crystal	space group	system	functional	remark	result	measured
NbIr	Pmma	-	r2SCAN	-	V/N 16 Å^3/atom	NbIr (P4/mmm): volume = 15.68 Å³/atom (diffraction)
2H Cu3Al martensite	-	isolated Sb solute atom	r2SCAN	-	Sb solution enthalpy 0.79 eV; antimony solution energy E_sol at saturation 0.79 eV; volume change per Sb solute atom 9.3 Å³; Sb–vacancy binding energy 0.40 eV	-
double perovskite Ca3WO6	-	(100) surface	r2SCAN	perhaps lowered by a distortion	surface energy 1.2 J m-2	-
SrGa2O4	Pnma	-	r2SCAN	-	E_f -2.4 eV per atom	-
Sc3In2Se6	C2/m	-	r2SCAN+rVV10	-	V/N 25 Å^3/atom	-
MnIr2	Cmmm	-	r2SCAN	-	total magnetic moment per atom 0.0 μB/atom	-
LiFe47Ge16	I4/mmm	-	r2SCAN	-	V/N 12 Å^3/atom	-
BaIn6Sn	P4/mmm	(100) surface	RPBE	relaxed again to a volume 9% larger than its try's	H adsorption energy (RPBE) 0.31 eV	-
Nb4BeC2	Cmcm	-	r2SCAN	-	E_f -0.5 eV per atom	-
scheelite-type SrMoO4	I4_1/a	-	r2SCAN	-	electron polaron level below the CBM 1.76 eV; self-trapping energy of the electron polaron 0.75 eV	-
LiSb3O8	C2/c	-	r2SCAN	-	bulk modulus K 139 GPa	-
CaCu3Co4O12	Im-3	-	r2SCAN	-	V/N 9 Å^3/atom	-
Sr3HfSn12O16	P1	-	r2SCAN	-	volumetric mass density 5.86 g/cc; energy above the lowest-energy combination of other phases 210 meV per atom; atomization energy per atom 4.76 eV per atom	-
Lu6WBi2	P-62m	-	r2SCAN	-	total magnetic moment per atom 0.0 μB/atom	-
YCoSi2	Cmcm	-	r2SCAN	-	lowest energy change on exchanging the positions of two dissimilar atoms 0.70 eV	-
Lu2Mo3O12	Pbcn	-	r2SCAN	-	total magnetic moment per atom 0.0 μB/atom	-